Computed values

fluorite CdF2 in Fm-3m by GW (G0W0@PBE) → calculated Eg^dir 6.347 eV [experiment: smallest direct gap 8.7 eV]
TlAlPAs in P3m1 by LDA → calculated energy gap 0.00 eV
zinc-blende cuprous chloride by LDA → calculated energy gap 0.37 eV [experiment: band gap 3.4 eV]
HfZrSi2S8 in P422 by PET-MAD-S 1.6 (machine-learned potential) → G_Hill 49.02 GPa, E_VRH 127.5 GPa, C11 163.3 GPa, C12 90.90 GPa, C13 61.93 GPa, C33 199.6 GPa
chromium sulfur bromide (CrSBr) in Pmmn, uniaxial strain ∥ [001]: +1.6%, transverse dimensions constant by rSCAN → calculated energy gap 0.67 eV [experiment: unstrained CrSBr (Pmmn): optical gap 1.34 eV (295 K, exciton resonance from polarised reflectance)]
Pb2BiTaO6 in P4/mmm by r²SCAN → average volume per atom 15.3 Å3/atom
Ti2W5 in Fmmm, +2% uniaxial strain along [100] by PBEsol → density of electronic states g(E) within roughly 0.2 eV on either side of the Fermi level 0.858 states/eV per atom, strain energy 6.063 meV per atom, σ_uniaxial (tensile > 0) 6.053 GPa
tetragonal rutile vanadium dioxide, +2.4% equibiaxial strain in (110) by PBEsol → magnetization M 0.33 μ_B/atom
IGZO (InGaZnO4) in R3m, -1% equibiaxial strain in (0001) by PBE (remark: doubtful) → mh* (harmonic average over directions) 1.008 m_0
InGaN2 in Cm, -0.5% uniaxial strain along [010] by PBEsol → average volume per atom 13.3 Å3/atom
body-centered cubic vanadium by PBEsol → average volume per atom 13.1 Å3/atom [experiment: volume 13.85 Å³/atom (diffraction)]
HfTiGe2Si2 in F222, +1.2% biaxial strain in the (001) plane by PBE → density of electronic states g(E) within roughly 0.2 eV on either side of the Fermi level 0.362 states/eV per atom, strain energy 3.215 meV per atom, mean in-plane normal stress in the tension-positive convention 2.744 GPa
ruthenium metal (Ru) in Fm-3m by LDA → bulk modulus B 362 GPa [experiment: Ru (hcp, P63/mmc): bulk modulus 320.8 GPa]
Na2MgCd in P63/mmc, [1-100] axis strained uniaxially by +3% by LDA (remark: without LO-TO splitting) → highest phonon wavenumber at q = 0 (without LO–TO splitting) 202 cm^-1
Ta2NbW2C5 in C2/m, -0.75% uniaxial strain along [001] by PBEsol → density of electronic states g(E) within roughly 0.2 eV on either side of the Fermi level 0.391 states/eV per atom, strain energy 0.881 meV per atom, σ_uniaxial (tensile > 0) -3.173 GPa
Ba2TiZrO6 in P4/mmm, [100] axis strained uniaxially by +2% by r²SCAN → strain energy 4.559 meV per atom, σ_uniaxial (tensile > 0) 5.261 GPa
Sn4S2TeSe in Pm by rVV10 → cell parameter a 4.697 angstrom, b lattice parameter 4.213 angstrom, c-axis lattice parameter 11.77 angstrom, ρ_calc 5.316 g/cc, mean nearest-neighbour distance 2.737 angstrom, lattice angle β of the conventional cell 90.40 degrees
Hf2RuNi in P4/mmm by PBEsol → heat of formation -0.59 eV per atom
TiSiN2O in Cc by SevenNet-0+D3(BJ) (machine-learned potential) → average volume per atom 14.2 Å3/atom
CoSnSb2 in R3m by PET-OMat-S (machine-learned potential) → lowest Γ-point phonon frequency excluding acoustic modes (imaginary reported as negative) 29.85 cm^-1
CsCl-type ScAg by PBEsol → bulk modulus B 93 GPa
SnWO5 in Pm, +1.5% biaxial strain in the (010) plane by PET-OMat-S (machine-learned potential) → strain energy 6.480 meV per atom, mean in-plane normal stress in the tension-positive convention 4.692 GPa
Nb5Ga13 in Cmmm, -1% uniaxial strain along [001] by PBE → density of electronic states g(E) within roughly 0.4 eV on either side of the Fermi level 0.277 states/eV per atom, strain energy 0.796 meV per atom, σ_uniaxial (tensile > 0) -1.514 GPa
SrCaZr2O6 in P4/mmm by PBEsol (remark: without LO-TO splitting) → highest phonon wavenumber at q = 0 (without LO–TO splitting) 803 cm^-1